Compound & Space group & Case & measured & Method & m$_e$* [m_0] \\
\hline
Al2 O5 Zn2 & R3m & - & - & HSE06 with spin-orbit coupling where it matters, over all directions & 0.35 \\
Ca1 Pb3 Se4 & Cmmm & - & - & r2SCAN, without spin-orbit coupling, over all directions & 0.18 \\
B6 Ge2 O16 Sr3 & P$\bar{1}$ & - & - & HSE06 with spin-orbit coupling where it matters, over all directions & 0.61 \\
Ga2 Ge1 O5 & Pnnm & - & - & HSE06 with spin-orbit coupling where it matters, over all directions & 0.33 \\
Cu1 In1 Mg1 Te3 & C222$_1$ & - & - & r2SCAN+rVV10 & 0.13 \\
Ba1 O6 Ta2 & Pbam & carriers: electrons & - & HSE06 without spin-orbit coupling, over all directions & 1.52 \\
Au1 Ba2 O4 Sc1 & P4/mmm & - & - & HSE06 with spin-orbit coupling where it matters, over all directions & 0.98 \\
Al3 N5 Sr3 & P$\bar{1}$ & - & - & r²SCAN & 0.36 \\
chalcopyrite MgSiAs$_2$ & - & carriers: electrons & - & HSE06 with spin-orbit coupling where it matters, over all directions & 0.35 \\
ordered Ga$_{1.75}$Al$_{0.25}$O$_3$ & P$\bar{1}$ & - & - & r2SCAN+rVV10 & 0.29 \\
La2 O7 Sc2 Sr1 & I4/mmm & - & - & HSE06 with spin-orbit coupling where it matters, over all directions & 0.82 \\
CaMgSi$_2$O$_6$ diopside & - & - & - & HSE06 with spin-orbit coupling where it matters, over all directions & 0.45 \\
Ba4Ga6O13 & Iba2 & - & - & HSE06 with spin-orbit coupling where it matters, over all directions & 0.40 \\
B4 Ca1 O7 & Pmn2$_1$ & - & - & r²SCAN & 2.18 \\
ordered In$_{0.5}$Ga$_{0.5}$N & Pmc2$_1$ & - & - & HSE06 with spin-orbit coupling where it matters, over all directions & 0.15 \\
La3 O6 Sc1 & R$\bar{3}$ & - & - & r2SCAN+rVV10 & 0.78 \\
Ba1 O5 Sn2 & Cmce & - & - & HSE06 with spin-orbit coupling where it matters, over all directions & 0.31 \\
Ca1 O9 Sr2 Ti3 & P4/mmm & carriers: electrons & - & HSE06 with spin-orbit coupling where it matters, over all directions & 0.67 \\
Ba3 N3 Os1 & P6$_3$/m & - & - & r2SCAN+rVV10 & 1.56 \\
As31 Be8 Bi1 Cd8 Si16 & P1 & - & - & r2SCAN, without spin-orbit coupling, over all directions & 0.40 \\
MgZn3O4 & Cm & - & - & HSE06 with spin-orbit coupling where it matters, over all directions & 0.29 \\
Se1 Zn1 & - & - & electron mass 0.13 m_e & r2SCAN+rVV10, without spin-orbit coupling, over all directions & 0.13 \\
lithium niobite (LiNbO$_2$) & - & - & - & r2SCAN, without spin-orbit coupling, over all directions & 2.71 \\
Al2 O6 Sr3 & I4/mmm & - & - & r²SCAN & 0.68 \\
perovskite NdCrO$_3$ & - & - & - & r2SCAN+U+rVV10, without spin-orbit coupling, over all directions & 1.13 \\
pyroxene-type BiGaO$_3$ & - & - & - & HSE06 with spin-orbit coupling where it matters, over all directions & 0.40 \\
Bi1 Rb1 S4 Si1 & P2$_1$/c & - & - & r2SCAN, without spin-orbit coupling, over all directions & 0.75 \\
ordered Mg$_{0.75}$Hg$_{0.25}$O & Pm$\bar{3}$m & - & - & HSE06 with spin-orbit coupling where it matters, over all directions & 0.22 \\
Ga2 O7 Si2 & P2$_1$/c & - & - & HSE06 with spin-orbit coupling where it matters, over all directions & 0.41 \\
Al2 Ga1 N3 & Cm & - & - & r²SCAN & 0.28 \\
tetragonal BaO$_2$ & - & - & - & r2SCAN+rVV10 & 0.57 \\
Ge1 In2 Mg1 N4 & Pmn2$_1$ & - & - & r²SCAN & 0.16 \\